First-principles data

Crystal  Space group  System  Theory  Remark  Result  experimental value
rhombohedral thallium indium fluoride TlInF6  #148  -  DFT (r2SCAN)  -  formation energy from the elements -2.4 eV per atom  -
hexagonal Nb3GeO6  #182  +0.8% biaxial strain in the (0001) plane  SevenNet-l3i5 (machine-learned potential)  -  volume 14 Å^3/atom  -
hexagonal InN  -  +1.5% biaxial strain in the (0001) plane  GFN1-xTB (tight binding)  without LO-TO splitting  highest-frequency Γ mode without LO–TO splitting 422 cm-1  InN (F-43m): highest zone-centre phonon 457 cm⁻¹ (film, Raman scattering)
Ti5WNi4  P4/mmm  -  MACE-MPA-0 (machine-learned potential)  -  formation energy from the elements -0.3 eV per atom  -